First-principles data

We ran r2SCAN meta-GGA on neutral interstitial Cu in MgNa4Si2Se6 (space group C2, #5) (supercell of 26 atoms) and found that its theoretical width of the largest electronic gap close to EF is 2.279 eV and its theoretical ε(lowest unoccupied) − ε(highest occupied) is 0.000 eV. As measured, undoped MgNa4Si2Se6 (C2) has a band gap of 2.85 eV (UV-vis-NIR diffuse reflectance).